Calculated properties

formula; space group; system; theory; remark; total magnetic moment per atom [μB/atom]; observed
Cs2LiFeCl6; Fm-3m; -; TPSS; not the ground state; 0.50; -
γ-MnS; P6₃mc; P = 1.5 GPa; PBEsol; not the ground state; 2.41; -
Co₃FeNi₄; Immm; ε_biax = -0.8% in the (100) plane; PBEsol; -; 1.23; -
Mn3Sn2; Pnma; +1.8% shear strain between [100] and [010]; PBEsol; -; 1.31; -
CaTaNbFe3; I4/mmm; on the lattice of CaTaNbRu3; HSE06; -; 1.08; -
Co₂Fe₃Mn₃Ni₂; P4mm; -; PBEsol; doubtful; 0.83; -
F₃V; C2/m; -; rVV10; -; 0.50; -
NiTi; P31m; -2% uniaxial deformation along [0001]; r2SCAN; -; 0.20; -
Co₄N₁₂OP₆; I4̄3m; -; PBEsol; not the ground state; 0.52; -
CoPd; Pm3̄m; keeping the CoNi lattice; PBEsol; -; 0.92; unstrained CoPd (Fm-3m): saturation moment per atom 1.16 μB (extrapolated to 0 K and infinite field, magnetic induction)
Fe₂MnPt; Fm3̄m; -; MS-PBEl; -; 2.41; -
AsMnPd₅; P4/mmm; -; r2SCAN; not the ground state; 0.00; -
Br₃ClV; Pmn2₁; P = 2 GPa; mBEEF; -; 0.20; -
As₂Cr; Pnn2; P = 7.5 GPa; N12; -; 0.00; -
Al₃Cr; I4/mmm; -2% uniaxial deformation along [001]; PBEsol; not the ground state; 0.51; -
MoS₂Te₂Ti; P6̄m2; keeping the HfMoS₂Te₂ lattice; HSE06; -; 0.01; -
CoRu₂Si; F4̄3m; -; PBEsol; -; 0.57; -
Br₆OsTl; R3̄m; -; optB88-vdW; -; 0.00; -
AlGaMn₄N₂; P6̄m2; keeping the Ti₄GaAlN₂ lattice; optPBE-vdW; -; 1.30; -
Co₃Ga₂Ni₃; Pmmm; ε_biax = +3.6% in the (001) plane; TASK; -; 0.75; -
La₂LiO₆Ru; P2₁/c; ε_biax = +1.2% in the (001) plane; HSE06; -; 0.30; -
MnRh2WO8; Cmmm; -; OFR2; -; 0.26; -
CrHf₂Si₂; C2/m; magnetic moments reversed on every other (010) plane; r2SCAN; -; 0.00; -
AuCo₃InNi; P6̄m2; -; PBEsol+SOC; -; 0.81; -
F₄V; P2₁/c; magnetic moments reversed on every other (001) plane; TASK; -; 0.00; -
LaMnAl6; P4/mmm; spins alternating (001) planes; r2SCAN; -; 0.00; -
As₂CCo₆; P3̄1m; P = 10 GPa; TASK; -; 0.79; -
CoRh; P3̄m1; -; PBEsol+SOC; -; 0.93; -
MnV2S2Se2; C2/m; spins parallel; r2SCAN; -; 0.77; -
Ag₃Co₂Cu₃; Amm2; -; PBEsol; -; 0.39; -
F₃Gd; P6₃/mmc; -; PBEsol+U+SOC; -; 1.74; F3Gd (Pnma): saturation moment per atom 1.75 μB (powder, 2 K, VSM magnetometry)
Co₆FeHf₂; C2/m; -; PBEsol; -; 0.86; -